First-principles data

formula	space group	case	theory	remark	result	measured
cubic TaFe2	Fd-3m	neutral tantalum-on-iron antisite defect (Ta_{Fe}), in the iron-rich limit, using a cell of 24 atoms	PBEsol	-	formation energy 1.71 eV	-
KNbO3	Amm2	neutral O vacancy (5-fold site), 30-atom cell, from the pure elements	PBEsol	-	formation energy 5.49 eV	-
triclinic Sn2Si3C2Ge3	P1	neutral silicon vacancy defect (v_{Si}) (site 2 of 3), cell size N_atoms = 30	r2SCAN	-	near-Fermi-level density of states (DOS, window half-width ≈ 0.4 eV) 0.217 states/eV per atom	-
4H-Ag(0001)	-	4.7 Å slab	PBE+D4	doubtful: the k-mesh, or the interpolation on it, may be too coarse	near-Fermi-level density of states (DOS, window half-width ≈ 0.2 eV) 0.292 states/eV per atom	-
Al5P4As	R3m	neutral Al vacancy (site 3 of 5), 30-atom cell	PBE	-	average outward relaxation of the first-neighbor shell around the defect -0.085 angstrom; displacement d_max of the most displaced host atom 0.284 angstrom	-
rhombohedral GeSb2Se4	R3m	-	HSE03	doubtful: the step to a band edge, which was taken from another method's bands, may not hold here	calculated Eg^dir 0.298 eV	-
MgO(001)	-	4.2 Å slab	HSE06@PBE	-	calculated band-gap energy 4.98 eV	bulk MgO (Fm-3m): band gap 7.8 eV (direct)
Pb2CdHg3Se2Te4	Cm	-	PBEsol	-	hole eff. mass (directional harmonic avg.) 0.548 m₀; mixing energy relative to PbCd2SeTe2 and PbHg2SeTe2 in the Cm structure 4.060 meV per atom	-
tetragonal SrPd2Ge2	I4/mmm	-	PBE	-	cell length a 4.451 angstrom; c lattice constant 10.33 angstrom	a = 4.42, c = 10.104 Å (ThCr2Si2 type, X-ray powder diffraction)
triclinic In2AlGaSb3As	P1	substitutional silicon impurity at the indium site (Si_{In}) (next to 1 As and 3 Sb), 1/8 substitution	r2SCAN	-	calculated max. energy gap near EF 0.450 eV; calculated HOMO-LUMO gap 0.000 eV	-
cubic LaO(110)	Fm-3m	9.0 Å slab	PBEsol	-	E_vac − EF 2.57 eV	-
trigonal HfSeS	P-3m1	substitutional iodine impurity at the selenium site (I_{Se}) (site 1 of 2), 1/16 substitution	PBE+D3(BJ)	-	substitutional energy 0.18 eV	-
trigonal InGaSe2	P-3m1	substitutional silicon impurity at the gallium site (Si_{Ga}), (0001)-oriented, in-plane biaxial strain of -1.2%, 1 of 8 sites doped	PBE+D4	doubtful: it includes the strain energy of another functional's geometry	substitutional energy 1.52 eV	-
AlIn2Ga3P6	Cm	-	r2SCAN	-	E_form -0.32 eV per atom	-
triclinic Be2ZnCd3Te6	P1	-	PBEsol	-	polycrystalline longitudinal sound velocity 3.638 km/s; vt (polycrystal) 1.922 km/s; elastic Debye temperature θD 209.2 K	-
orthorhombic TaNbAsP	Imm2	-	PBE	-	near-Fermi-level density of states (DOS, window half-width ≈ 0.2 eV) 0.172 states/eV per atom	-
Zr2Co2PSb	R3m	(11-20) surface, 8.3 Å film	PBEsol	doubtful: it includes the strain energy of another functional's geometry	surface energy per unit area 2.02 J/m²	-
rocksalt NbC	Fm-3m	-	PBEsol	-	V/N 11.0 Å³ per atom	volume 11.16 Å³/atom (diffraction)
trigonal HfTiSe4	P-3m1	substitutional bismuth impurity at the selenium site (Bi_{Se}) (next to 3 Ti), 1/16 substitution	PBE+D3(BJ)	-	substitutional energy 1.81 eV	-
rhombohedral In3Al2PAs4	R3m	-	PBE	-	E_form -0.31 eV per atom	-
monoclinic AlIn7P3As2Sb3	Pm	-	r2SCAN	-	E_form -0.31 eV per atom	-
monoclinic In2AlGaP3As	Cm	-	PBEsol	-	maximum zone-centre vibrational frequency of the computational cell 420.2 cm-1; mixing energy relative to In2Ga2P3As and In2Al2P3As in the Cm structure 2.528 meV per atom	-
rhombohedral GaAlO3	R32	-	MACE-MPA-0 (machine-learned potential)	-	V/N 9.3 Å³ per atom	-
orthorhombic Co3Ni2Si10	Immm	-	optB88-vdW	-	near-Fermi-level density of states (DOS, window half-width ≈ 0.4 eV) 0.227 states/eV per atom	-
NaLiAl2O4	C2221	-	r2SCAN	-	V/N 11.5 Å³ per atom	-
cubic Ga2Cu(110)	Fm-3m	10.2 Å slab	MACE-MPA-0 (machine-learned potential)	-	surface energy per unit area 0.75 J/m²	-
zincblende HgSe(110)	-	6.6 Å slab	MACE-MPA-0 (machine-learned potential)	-	surface energy per unit area 0.15 J/m²	-
tetragonal Hf2GeSiO8	I-4	neutral oxygen vacancy defect (v_{O}) (next to 1 Si), cell size N_atoms = 24	PBE	-	calculated max. energy gap near EF 2.373 eV; calculated HOMO-LUMO gap 2.373 eV	-
rhombohedral GeBiSbTe4	R3m	two-dimensional crystal, 2 ML	rVV10	-	energy of cleavage 0.52 J/m²	-
Fe3Ni2	-	(0001) film, about 8 Å thick ({111} on the underlying cubic axes), with W for the outermost Fe	PBE	-	E_vac − EF 3.71 eV	-
HfTe2	-	two-dimensional crystal	LDA	-	calculated band-gap energy 0.00 eV	-
ZrTi3Te4P2	-	neutral phosphorus vacancy defect (v_{P}) (next to 4 Ti and 2 Zr) in a sheet, cell size N_atoms = 20	LDA	-	near-Fermi-level density of states (DOS, window half-width ≈ 0.4 eV) 0.538 states/eV per atom	-